Simulation summary

Within r2SCAN, MoP2 (space group Cmc21) (+0.8% biaxial strain in the (001) plane) is found to have an a-axis length of 3.188 Å, a b of 11.29 Å, a c of 4.975 Å, a theoretical density of 5.860 g/cm³, a mean nearest-neighbour (NN) spacing of 2.274 Å and a shortest bond length from Mo to its first coordination sphere of 2.494 Å. When MoP2 (Cmc21) is measured, a = 3.145, b = 11.184, c = 4.984 Å (X-ray powder diffraction, on the paper's own axes).
PtCs2C6N6 (space group No. 162) was studied in r2SCAN, where its arithmetic mean of the Voigt and Reuss shear moduli equals 2.71 GPa, its E_Hill equals 7.58 GPa, its single-crystal elastic constant C11 equals 17.60 GPa, its single-crystal elastic constant C12 equals 14.70 GPa and its single-crystal elastic constant C13 equals 10.93 GPa.
Within DD-PBE0, indium beta-alumina (Al11InO17) (-1% (10-10) biaxial strain) is found to have a calculated VBM–CBM gap of 6.00 eV.
Within r2SCAN, SnCdP2 (space group No. 31) is found to have a calculated VBM–CBM gap of 0.00 eV. Measurements on SnCdP2 (I-42d) find a band gap of 1.14 eV.
Within GLLB-SC, Ta2SrO6 (space group No. 162) (+1.2% (10-10) biaxial strain) is found to have a calculated VBM–CBM gap of 7.14 eV. Experiment gives unstrained Ta2SrO6 (phase not stated) a band gap of 4.4 eV (powder).
Within rigid-ion Morse (force field), Ni4SrBa3O8 (space group No. 44) ([001] axis strained uniaxially by +1%) (remark: doubtful: it relaxed to a cell whose proportions differ from the given one's by over 8%) is found to have an average volume per atom of 16.8 Å^3/atom.
GdKTe2 (space group No. 166) was studied in PBEsol+SOC, where its maximum site-projected spin moment equals 6.723 μB and its maximum on-site orbital magnetic moment (absolute value) equals 0.078 μB.
C6H4S4 (space group P-1) (at 1 GPa) was studied in r²SCAN+D3(BJ), where its a-axis length equals 7.575 Å, its b equals 8.191 Å, its c equals 12.45 Å, its theoretical density equals 1.837 g/cm³, its mean nearest-neighbour (NN) spacing equals 1.306 Å and its shortest bond length from C to its first coordination sphere equals 1.078 Å. As measured, C6H4S4 (P-1) has a = 8.31, b = 12.78, c = 7.958 Å (100 K, X-ray diffraction, on the paper's own axes).
Ga2Fe6N (space group No. 123) (+0.8% (001) biaxial strain) was studied in SevenNet-l3i5 (machine-learned potential), where its energy relative to the unstrained structure equals 0.827 meV atom⁻¹ and its average in-plane normal stress (+ tensile, − compressive) equals 1.462 GPa.
Pb5InAg (space group No. 123) was studied in LDA, where its D(E) averaged from about 0.2 eV below to about 0.2 eV above EF equals 0.516 states/eV per atom.
Within HSE06+D3, Ga2InTeSe2 (space group No. 156) is found to have an average volume per atom of 28.7 Å^3/atom.
PtCoF6 (space group No. 148) was studied in B3LYP, where its maximum site-projected spin moment equals 2.736 μB.
SnNa2Br4 (space group No. 65) was studied in LDA, where its average volume per atom equals 28.0 Å^3/atom.
Cu5Zn4In (space group P4/mmm) (-0.8% uniaxial strain along [110]) was studied in PBEsol, where its average volume per atom equals 13.1 Å^3/atom.
Al6N4PAs (space group No. 156) was studied in HSE06 (remark: doubtful: it includes the strain energy of another functional's geometry), where its formation energy equals -0.90 eV per atom.
Within r²SCAN+rVV10, PdRuVSi3 (space group No. 25) is found to have an average volume per atom of 15.3 Å^3/atom.